DFT results

Q: What does M08-SO give for tetragonal Be8CoIrAl2 (P-4m2, No. 115) (SL with (m, n) = (1, 1))?
A: The theoretical band gap is 2.66 eV.

Q: What does DFT-r2SCAN give for rhombohedral Cs2LuScTe4 (R-3m, No. 166) (SL with (m, n) = (1, 1))?
A: The theoretical band gap is 1.31 eV.

Task: estimate the vdW-DF-cx result for orthorhombic SrIrO3 (Cmcm, No. 63).
Answer: theoretical band gap 0.00 eV
When SrIrO3 (Pnma) is measured, the band gap is 0 eV (a metal, no gap).

Task: estimate the DFT-HSE06 result for tetragonal ordered InSb0.5As0.5 (P4/mmm, No. 123) (SL with (m, n) = (1, 1)).
Answer: theoretical band gap 0.00 eV
Experiment gives InSb0.5As0.5 (alloy, zinc blende, F-43m) a band gap of 0.11 eV (film, 5 K, magneto-infrared transmission).